DFT results

crystal & symmetry & system & method & cell volume per atom [A^3/atom] & measured \\
\hline
Al$_2$Cu$_3$La & P6/mmm & - & r2SCAN & 16.8 & - \\
Cd$_3$Mg$_2$Se$_6$Zn & P2/m & - & SevenNet-0 (machine-learned potential) & 23.1 & - \\
Sr3MoS6 & P21/c & - & PET-MAD-S 1.6 (machine-learned potential) & 25.1 & - \\
As$_3$GeHg$_2$PSn & P1 & - & PBEsol & 25.9 & - \\
Se$_2$Sn$_2$TiZr & P4mm & pressure: 4 GPa & r2SCAN & 20.5 & - \\
Au$_2$MnSn & Fm$\bar{3}$m & uniaxial [111] strain of +1.5% & MS2 & 18.1 & - \\
tetragonal CHN & I4mm & at 2 GPa & MACE-MPA-0+D3(BJ) (machine-learned potential) & 9.6 & - \\
Li2CdGeS4 & I-42m & - & PBEsol & 20.9 & Li2CdGeS4 (Pmn21): volume 21.10 Å³/atom (296 K, diffraction) \\
Au$_6$In$_5$ & C2/m & uniaxial [100] strain of -1.5% & PBEsol & 20.5 & - \\
AlB2-type hafnium diboride & - & uniaxial [0001] strain of +3% & LDA & 9.7 & unstrained HfB2 (P6/mmm): volume 9.90 Å³/atom (diffraction) \\
La$_3$Li$_2$Sn$_2$ & Immm & -1.2% equibiaxial strain in (001) & PET-MAD-S 1.6 (machine-learned potential) & 28.6 & - \\
EuMg$_5$ & P6/mmm & - & HSE06 & 27.7 & EuMg5 (P63/mmc): volume 28.07 Å³/atom (diffraction) \\
AlB$_2$O$_6$Y & R$\bar{3}$ & - & PBEsol & 9.7 & - \\
CsCu$_2$Rb$_3$Sn$_2$ & Pm & - & r2SCAN & 39.7 & - \\
O$_4$ScY & Cm & +0.5% equibiaxial strain in (001) & SevenNet-0 (machine-learned potential) & 12.1 & - \\
NiSc$_5$ & C2/m & pressure: 8 GPa & PET-OMat-S (machine-learned potential) & 19.3 & - \\
AlC$_4$HfTa$_2$ & P1 & P1-ordered, unlike-pair fraction 58% & PET-MAD-S 1.6 (machine-learned potential) & 11.1 & - \\
GeSiO4 & P-421m & +0.8% biaxial strain in the (001) plane & PBEsol & 8.8 & - \\
CaCu2Sn2 & I4/mmm & - & PET-OMat-S (machine-learned potential) & 21.8 & - \\
β-germanium disulphide & - & - & rVV10 & 26.1 & volume 25.78 Å³/atom (diffraction) \\
HfRuTa$_6$ & Fmmm & - & PBEsol & 17.3 & - \\
Pd8TeSe & C2 & +2% biaxial strain in the (001) plane & r2SCAN & 16.2 & - \\
Cu$_2$PdTe$_6$ & P$\bar{3}$1m & - & r2SCAN & 24.1 & - \\
Al$_3$AuO$_6$ & P$\bar{1}$ & pressure: 6 GPa & r2SCAN & 9.8 & - \\
NiTa$_3$ & Pm$\bar{3}$n & - & LAK & 17.0 & - \\
Tl2NbBr4I2 & I4/mmm & - & r2SCAN & 34.4 & - \\
Os2Sb2TeS & P-1 & -3.6% uniaxial strain along [010] & r2SCAN & 20.3 & - \\
Ag$_3$CuLiZn$_4$ & Imm2 & +1.5% equibiaxial strain in (010) & HSE06 & 15.6 & - \\
S$_7$Sn$_5$ & P$\bar{3}$m1 & - & rev-vdW-DF2 & 23.4 & - \\
La6IrO12 & R-3 & - & LDA & 15.3 & - \\
Cd$_3$S$_4$Sn & Pm & - & r2SCAN & 26.3 & - \\
C$_4$H$_6$Se$_4$ & P2$_1$/c & - & r2SCAN+D3(BJ) & 12.9 & - \\